Simulation summary

Task: estimate the PET-OMat-S (machine-learned potential) result for Fe2Co3Ga (P4/mmm, No. 123).
Answer: volume 11.7 Å³ per atom

Task: estimate the DFT (PBE) result for the CoPtGeSi (100) surface (P2_1, No. 4) (film thickness 4.8 Å).
Answer: work function 4.76 eV

Task: estimate the DFT (PBE) result for the TiCrN2 (110) surface (P4/mmm, No. 123) (film thickness 8.3 Å).
Answer: net magnetic moment 0.68 μB per atom

Q: What does DFT (PBEsol) give for the neutral Al vacancy (next to 8 Al and 4 Cu) in Al2Cu (Pmmm, No. 47) (36-atom supercell)?
A: The density of states within about 0.4 eV of the Fermi level is 0.343 states/eV per atom.

Q: What does PBE0@PBE give for the SnSiO4 (100) surface (P-42_1m, No. 113) (film thickness 6.8 Å)?
A: The calculated band gap is 4.71 eV.

Task: estimate the optB88-vdW result for the ScCd3 (0001) surface (P6_3/mmc, No. 194) (film thickness 4.9 Å).
Answer: work function 3.63 eV

Task: estimate the DFT (PBEsol) result for the RbFe2As2 (101) surface (I4/mmm, No. 139) (film thickness 3.6 Å).
Answer: mean distance to the nearest neighbour 2.539 Å, distance between the film's outermost nuclei 2.676 Å and shortest distance between two atoms 2.308 Å

Q: What does DFT (PBE) give for the TaAsP (100) surface (C2/m, No. 12) (film thickness 11.9 Å)?
A: The work function is 4.66 eV.

Task: estimate the DFT (PBEsol) result for the (110) surface of VCoSi (F-43m) (9.6 Å film).
Answer: work function 4.51 eV

Task: estimate the PW91 result for Ni substituting for Co in CoCuSi4 (R-3m) (1 in 4).
Answer: density of states within about 0.4 eV of the Fermi level 0.296 states/eV per atom

Q: What does PW91 give for Ni2GeSi (Pmm2, No. 25) (remark: doubtful: it includes the strain energy of another functional's geometry)?
A: The formation energy is -0.28 eV per atom.

Task: estimate the SCAN result for Si2CGe (Pmn2_1, No. 31).
Answer: density of states within about 0.4 eV of the Fermi level 0.087 states/eV per atom

Task: estimate the DFT-LDA result for Ta4SeS (P4mm, No. 99).
Answer: calculated band gap 0.00 eV

Q: What does PET-OMat-S (machine-learned potential) give for a neutral Sc-on-Al antisite defect (site 2 of 2) in ScInAl2N4 (P3m1, No. 156) (32 atoms per supercell, pure elements as reference)?
A: The formation energy is -0.73 eV.

Q: What does DFT (PBE) give for β-quartz germanium oxide (P6_222, No. 180)?
A: The volume is 16.8 Å³ per atom.
When GeO2 (P42/mnm) is measured, the volume is 9.21 Å³/atom (diffraction).

Q: What does PBE+D3(BJ) give for MgPb3I8 (P2/m, No. 10)?
A: The mean spacing of the layers is 6.932 Å.

Q: What does MACE-MPA-0 (machine-learned potential) give for the GdFe2Ge2 (100) surface (I4/mmm, No. 139) (film thickness 6.0 Å)?
A: The surface energy is 1.50 J/m².

Task: estimate the PW91 result for fcc nickel (remark: doubtful).
Answer: net magnetic moment 0.59 μB per atom
As measured, Ni (Fm-3m) has a saturation moment per atom of 0.61 μB (fcc).

Q: What does DFT-LDA give for Al substituting for Si in CrSiTe3 (R-3) (1 in 6) (remark: doubtful: it includes the strain energy of another functional's geometry)?
A: The substitution energy is -0.11 eV.

Q: What does PET-OMat-S (machine-learned potential) give for cobalt monoboride (Pnma, No. 62)?
A: The formation energy is -0.38 eV per atom.

Q: What does DFT (PBE) give for the neutral Te vacancy in a sheet of Bi2Te2S (35-atom supercell)?
A: The height between the outermost atoms is 7.132 Å, the mean outward shift of the defect site's first shell of neighbours is -0.154 Å and the largest shift of a host atom is 0.370 Å.

Q: What does PET-OMat-S (machine-learned potential) give for the TiWNi4 (100) surface (C2/m, No. 12) (film thickness 11.7 Å)?
A: The surface energy is 2.44 J/m².

Q: What does DFT (PBEsol) give for HfTi7Si8 (Pm, No. 6)?
A: The density of states within about 0.4 eV of the Fermi level is 0.388 states/eV per atom.

Q: What does DFT-LDA give for a Ge-for-As substitution (site 2 of 3) in In3Ga2AlAs6 (P-4m2, No. 115) (1/12 substitution)?
A: The substitution energy is 1.09 eV.

Q: What does DFT (PBEsol) give for the CuSc (010) surface (Cmcm, No. 63) (film thickness 14.8 Å)?
A: The density of states within about 0.2 eV of the Fermi level is 0.901 states/eV per atom.

Task: estimate the r2SCAN+D4 result for the Ga2Al2Sb3As (11-20) surface (R3m, No. 160) (film thickness 8.7 Å) (remark: doubtful: it includes the strain energy of another functional's geometry).
Answer: surface energy 0.66 J/m²

Q: What does DFT (PBEsol) give for the t-zirconium oxide (100) surface (film thickness 5.4 Å)?
A: The ionization potential is 5.01 eV.

Q: What does DFT (PBE) give for the GaVGe2 (11-20) surface (P3m1, No. 156) (film thickness 8.2 Å)?
A: The work function is 4.29 eV.

Q: What does DFT-LDA give for a neutral Si-on-Ge antisite in WMoGeSi3 (P4mm) (24-atom cell)?
A: The density of states within about 0.4 eV of the Fermi level is 0.153 states/eV per atom.

Q: What does r2SCAN meta-GGA give for the cubic palladium diselenide (001) surface (film thickness 12.5 Å)?
A: The surface energy is 0.27 J/m².

Task: estimate the DFT (PBE) result for the (11-20) surface of GaAlNAs (R3m) (5.4 Å film).
Answer: electron affinity 4.74 eV

Q: What does PBE+D3(BJ) give for a free-standing 2D crystal of In3GaSe3S (Pm, No. 6) (1-layer slab)?
A: The electron affinity is 4.38 eV.